DFT results

## hexagonal LiTaO2 (P-6m2)
DFT (r2SCAN) results
DOS within ~0.4 eV of EF: 0.451 states/eV per atom
relative energy vs. P63/mmc ordering: 662.9 meV/atom

## rhombohedral LiCa2AgCl6 (R3), -1% biaxial strain in the (0001) plane
PET-MAD-S 1.6 (machine-learned potential) results
strain energy Es: 0.629 meV/atom
mean in-plane normal stress in the tension-positive convention: -0.433 GPa

## hexagonal CdAl2B6 (P6/mmm)
hybrid DFT (HSE06) results
remark: without LO-TO splitting
highest phonon wavenumber at q = 0 (without LO–TO splitting): 955 cm^-1

## tetragonal LaCoGa5 (P4/mmm)
MACE-MPA-0 (machine-learned potential) results
E_f: -0.4 eV per atom

## triclinic C10H34N4Rb2O22P4 (P-1)
DFT (LDA) results
computed energy gap: 4.2 eV

## LiNaAl2Se4 (I-42m)
PET-MAD-S 1.6 (machine-learned potential) results
min. optical phonon freq. at Γ (imag. as negative): 79.51 cm^-1

## tetragonal Sc2VPO8 (I-4m2)
LAK results
CBM effective mass: 1.72 m_0

## tetragonal In4GaN5 (I-4), +1.2% biaxial strain in the (001) plane
hybrid DFT (HSE06) results
computed minimum direct energy gap: 0.793 eV
strain energy Es: 2.141 meV/atom
mean in-plane normal stress in the tension-positive convention: 1.941 GPa
experiment: Ga0.2In0.8N (alloy, P63mc): band gap 0.98 eV (film, 10 K, photoluminescence)

## Kr (Im-3m), at 1.5 GPa
TPSSh results
computed minimum direct energy gap: 8.724 eV
experiment: Kr (solid, Fm-3m) at ambient pressure: band gap 11.7 eV

## tetragonal TaZnIn2 (P4/mmm)
DFT (r2SCAN) results
E_f: 0.2 eV per atom

## monoclinic Sc2Bi2Sb2Te9 (Cm), at 2 GPa
HSE06+D3(BJ) results
computed energy gap: 0.8 eV

## monoclinic Al3GaGe4Se4 (C2/m)
DFT (LDA) results
E_f: -0.4 eV per atom

## NiTaF6 (I4/mmm)
PBEsol+U results
net spin moment: 0.1 μ_B/atom

## orthorhombic Na2MnS2 (Ibam)
PET-OMat-S (machine-learned potential) results
remark: not the ground state
VRH shear modulus G: 13.53 GPa
Young's modulus (Voigt–Reuss–Hill average): 35.12 GPa
ν_VRH: 0.298
longitudinal wave velocity of the polycrystalline aggregate: 4.355 km s⁻¹
transverse acoustic velocity vT in polycrystalline form: 2.338 km s⁻¹
θD^el: 276.8 K

## orthorhombic PtCo5Al6 (Cmmm)
PBEsol+SOC results
net spin moment: 0.1 μ_B/atom

## Fe5Co2Pt2Ni (P4mm)
SevenNet-l3i5 (machine-learned potential) results
compression modulus: 88 GPa

## Sr2Zn7Al (P-4m2)
DFT (r2SCAN) results
DOS within ~0.2 eV of EF: 0.457 states/eV per atom

## orthorhombic BaLaNSe (Pca2_1)
DFT (PBEsol) results
V/N: 29 Å^3/atom

## orthorhombic Au9Li2Cu (Cmmm)
DFT (PBEsol) results
V/N: 16 Å^3/atom

## delafossite CuGaO2 (R-3m), +3.38% shear strain between [1-100] and [0001]
PBEsol+D3 results
CBM effective mass: 0.44 m_0

## monoclinic AgGa2S3Br (Cm)
DD-r²SCANH results
computed energy gap: 3.0 eV

## orthorhombic CoPtAgCu (Pmm2)
DFT (PBEsol) results
min. optical phonon freq. at Γ (imag. as negative): 71.69 cm^-1

## C8H10N2 (P21/c)
non-SCC DFTB+LJ (tight binding) results
computed energy gap: 8.2 eV

## monoclinic Nb4Pt2In5 (P2/m)
PET-MAD-S 1.6 (machine-learned potential) results
min. optical phonon freq. at Γ (imag. as negative): 60.53 cm^-1

## Ta2AlC MAX phase (P63/mmc), at 15 GPa
DFT (r2SCAN) results
V/N: 13 Å^3/atom

## orthorhombic NbV2CrN4 (Cmmm)
DFT (LDA) results
net spin moment: 0.2 μ_B/atom

## cubic MnPd2Li (Fm-3m)
DFT (r2SCAN) results
V/N: 14 Å^3/atom

## rhombohedral K2SrBe2F8 (R-3m)
hybrid DFT (HSE06) results
computed minimum direct energy gap: 9.567 eV

## H8Zn3P2O12 (P21/c)
DFT (r2SCAN) results
V/N: 9 Å^3/atom
experiment: H8Zn3P2O12 (Pnma): volume 9.72 Å³/atom (diffraction)

## hexagonal MoPt5 (P-62m)
DFT (PBEsol) results
E_f: -0.2 eV per atom

## scheelite-type BaMoO4 (I4_1/a), +3% uniaxial strain along [100]
PET-MAD-S 1.6 (machine-learned potential) results
V/N: 17 Å^3/atom
experiment: unstrained BaMoO4 (I41/a): volume 16.67 Å³/atom (298 K, diffraction)

## orthorhombic PtSiCSn (Pmm2)
DFT (r2SCAN) results
DOS within ~0.2 eV of EF: 0.291 states/eV per atom